{"compound": "TaMo3", "space_group": "Fm-3m", "method": "HSE06", "cell volume per atom [Å^3/atom]": 15.9}
{"compound": "AuGaTe2", "space_group": "I-42d", "method": "vdW-DF2", "cell volume per atom [Å^3/atom]": 34.6}
{"compound": "Ta2TiIr", "space_group": "Fm-3m", "method": "HSE12s", "cell volume per atom [Å^3/atom]": 16.0}
{"compound": "CdAl2GeSbAs3", "space_group": "Cm", "method": "HSE06", "cell volume per atom [Å^3/atom]": 25.4}
{"compound": "GeSiC", "space_group": "P3m1", "method": "r2SCAN", "cell volume per atom [Å^3/atom]": 14.0}
{"compound": "silver aluminum sulfide", "space_group": "P3m1", "method": "HSE03", "cell volume per atom [Å^3/atom]": 18.4, "experiment": "volume = 18.14 Å³/atom (diffraction)"}
{"compound": "Ga4AlAs2P3", "space_group": "Imm2", "method": "r2SCAN", "cell volume per atom [Å^3/atom]": 21.3}
{"compound": "MgZnSe2", "space_group": "P3m1", "system": "-1% axial strain in the [0001] direction", "method": "MACE-MPA-0 (machine-learned potential)", "cell volume per atom [Å^3/atom]": 25.4}
{"compound": "InAl3P3As", "space_group": "Pmm2", "system": "at p = 4.5 GPa", "method": "MACE-MPA-0 (machine-learned potential)", "cell volume per atom [Å^3/atom]": 21.6}
{"compound": "CuInSb", "space_group": "Fmmm", "method": "SG4", "cell volume per atom [Å^3/atom]": 20.0}
{"compound": "LuScTi4Co6", "space_group": "I4/mmm", "method": "r2SCAN", "cell volume per atom [Å^3/atom]": 14.4}
{"compound": "Ba2AgCuP2", "space_group": "P-6m2", "method": "PET-OMat-S (machine-learned potential)", "cell volume per atom [Å^3/atom]": 25.3}